LaAuAs [P6_3/mmc]
functional: PET-MAD-S 1.6 (machine-learned potential)
volume: 23.9 Å^3/atom

γ-Ni2SiO4, -0.8% isotropic strain within the (110) plane
functional: r2SCAN
volume: 9.2 Å^3/atom
lab value: unstrained Ni2SiO4 (Fd-3m): volume 9.30 Å³/atom (296 K, diffraction)

ordered Cd0.5Mg0.5Se0.25Te0.75 [Pmm2]
functional: PBEsol
volume: 32.0 Å^3/atom

ordered Sn1.25Si0.75Pb [P3m1]
functional: r2SCAN
volume: 33.1 Å^3/atom

Ru3Ga [Fm-3m]
functional: HSE12s
volume: 13.8 Å^3/atom

chalcopyrite AgGaSe2 [I-42d], 1.5 GPa
functional: HSE06
volume: 24.5 Å^3/atom
lab value: AgGaSe2 (I-42d) at ambient pressure: volume 24.42 Å³/atom (diffraction)

WCoPt [Imm2], uniaxial strain ∥ [010]: +2%
functional: HSE06
volume: 13.6 Å^3/atom

ZrCuSn [P6_3mc], +1% isotropic strain within the (0001) plane
functional: PET-OMAD-S (machine-learned potential)
volume: 18.5 Å^3/atom

In2GaP2As [C2]
functional: HSE06
volume: 24.7 Å^3/atom

Ca2CuZn6 [P-3m1]
functional: SevenNet-l3i5 (machine-learned potential)
volume: 18.6 Å^3/atom

Rb2VMnF6 [Fm-3m]
functional: SCAN
volume: 14.7 Å^3/atom

CaTiF6 [Fm-3m]
functional: TM
volume: 17.7 Å^3/atom
lab value: CaTiF6 (R-3m): volume 16.99 Å³/atom (diffraction)